Computed values

formula, symmetry, case, measured, method, remark, result
α-UO3, "P-3m1, no. 164", "(10-10) face, film thickness 16.3 Å", -, HSE06, -, surface formation energy 0.62 J m-2
orthorhombic Ir2Fe25, "Immm, no. 71", close dopant pair, -, r²SCAN, doubtful, net spin magnetic moment per cell 67.49 Bohr magnetons
tetragonal Ni4Ti, "I4/m, no. 87", "(110) face, film thickness 7.9 Å", -, r²SCAN, -, workfunction 4.34 eV
hexagonal Ga3PtNb2, "P63/mmc, no. 194", -, -, AM05, -, density of states N(E) averaged over approximately E_F ± 0.4 eV 0.380 states/eV per atom
Ca2LaRuO6, Pc, -, -, MS-PBEl, not the ground state, computed maximum bandgap in the neighbourhood of the Fermi energy 0.900 eV; computed energy gap between occupied and unoccupied states 0.900 eV
monoclinic TiHf2Mg3N6, "C2/m, no. 12", "(100) face, film thickness 6.6 Å", -, TASK, -, computed band-gap energy 1.52 eV
tetragonal PtSe, "P42/m, no. 84", "neutral Pt vacancy (VPt) (site 2 of 3), 32-atom cell, Pt-rich growth conditions", -, r²SCAN, -, formation energy 1.69 eV
PdTa8, -, "(100)-oriented film, ~10 Å thick, outermost Ta replaced by V", -, HSE06, -, density of states N(E) averaged over approximately E_F ± 0.2 eV 0.717 states/eV per atom; spin polarisation of the electronic states near the Fermi level 2.58 %; largest atomic spin magnetic moment 2.390 Bohr magnetons
orthorhombic AlMgNO, "Pca21, no. 29", "Ga-on-Al substitution (GaAl), 25% Ga-doped", -, HSE06, -, computed maximum bandgap in the neighbourhood of the Fermi energy 4.134 eV; computed energy gap between occupied and unoccupied states 4.134 eV
orthorhombic Zn2Hg3Te5, "Imm2, no. 44", -, -, HSE06, -, volume per atom 32.6 Å3/atom
tetragonal Zn4Pt5Fe, "P4/mmm, no. 123", "(110) face, film thickness 4.0 Å", -, PBEsol, -, density of states N(E) averaged over approximately E_F ± 0.2 eV 0.474 states/eV per atom; spin polarisation of the electronic states near the Fermi level -24.93 %; largest atomic spin magnetic moment 3.111 Bohr magnetons
trigonal Sn5Ge4Si3, "P3m1, no. 156", "Mn-on-Si substitution (MnSi) (next to 3 Ge and 1 Sn), 1/9 substitution", -, r²SCAN+rVV10, "doubtful: the moment doesn't fit the electron count, so bands are partly filled on this k-mesh", net spin magnetic moment per cell 3.667 Bohr magnetons; largest atomic spin magnetic moment 4.088 Bohr magnetons
Cu2Ag3Al4, Fmm2, -, -, BEEF-vdW, -, density of states N(E) averaged over approximately E_F ± 0.4 eV 0.298 states/eV per atom
Pt2Si, P-62m, "Ni substituting for Pt (11-fold site), 16.7% Ni", -, r²SCAN+SOC, -, density of states N(E) averaged over approximately E_F ± 0.4 eV 0.274 states/eV per atom
In2PSb, C2, -, -, r²SCAN, -, formation energy per atom -0.28 eV per atom
tetragonal BiZr2O2, "I4/mmm, no. 139", "(101) face, film thickness 10.6 Å", -, r²SCAN, -, surface formation energy 1.30 J m-2
rhombohedral CoCl3, "R-3, no. 148", "nanosheet, layer number N = 1", -, HSE12s, -, computed band-gap energy 3.81 eV
hexagonal Ga6Ni4Ba, "P-6m2, no. 187", "neutral Ga vacancy (VGa) (11-fold site), supercell of 33 atoms", -, r²SCAN, -, density of states N(E) averaged over approximately E_F ± 0.4 eV 0.455 states/eV per atom
triclinic Sn3PtSr3, "P-1, no. 2", "Ge-on-Sn substitution (GeSn) (next to 1 Pt and 1 Sn), 1/12 substitution", -, r²SCAN, -, density of states N(E) averaged over approximately E_F ± 0.4 eV 0.403 states/eV per atom
tetragonal RhCaSiN, "P4/nmm, no. 129", -, -, GAM, doubtful: it includes the strain energy of another functional's geometry, formation energy per atom -0.81 eV per atom
cubic Li3Na5, "Im-3m, no. 229", "Mg-on-Na substitution (MgNa) (next to 8 Na), 1/20 substitution", -, OFR2, doubtful: the cell isn't fully relaxed, density of states N(E) averaged over approximately E_F ± 0.4 eV 0.497 states/eV per atom
Sr2CaIn2As4, C2/m, -, -, PBEsol, -, formation energy per atom -0.80 eV per atom
orthorhombic BiAl2SbO8, "Cmmm, no. 65", "Hg-on-Al substitution (HgAl), 1/4 substitution", -, HSE06, -, computed maximum bandgap in the neighbourhood of the Fermi energy 1.092 eV; computed energy gap between occupied and unoccupied states 0.000 eV
orthorhombic Zn2Ca2Sr5Ba3, "Imm2, no. 44", -, -, HSE06, -, volume per atom 47.9 Å3/atom
orthorhombic Ru4OsCrV6, "Immm, no. 71", -, -, r²SCAN, -, volume per atom 13.2 Å3/atom
beta-InSe, "P63/mmc, no. 194", "nanosheet, 2-layer stack", "InSe (P63/mmc): band gap 1.34 eV (as the energy of the lowest free exciton, at 17 K, by optical absorption, on a single crystal)", HSE06@PBE, -, computed band-gap energy 1.74 eV
BaIn2Ga, Amm2, -, -, PET-OMAD-S (machine-learned potential), without LO-TO splitting, highest phonon wavenumber at q = 0 (without LO–TO splitting) 156 cm-1
Zr4Si5Ge3, Cm, -, -, r²SCAN+SOC, -, computed band-gap energy 0.00 eV
monoclinic V2SrO5, "P21/m, no. 11", "neutral vanadium vacancy (Vac_{V}), supercell of 32 atoms", -, PBEsol+SOC, "doubtful: the run may have ended in a false, metastable or unconverged electronic or spin state", net spin magnetic moment per cell 1 Bohr magnetons; largest atomic spin magnetic moment 0.826 Bohr magnetons
orthorhombic FeZr3N, "Cmcm, no. 63", "Ga-on-Fe substitution (GaFe), 1/6 substitution", -, PBEsol, -, substitutional energy -0.90 eV
K2AgCoH6, P-3m1, "(11-20) surface, 8.4 Å film", -, BLYP, -, ionization potential 3.39 eV
ScCo4Sb2, P42/mnm, -, -, r²SCAN, -, volume per atom 15.7 Å3/atom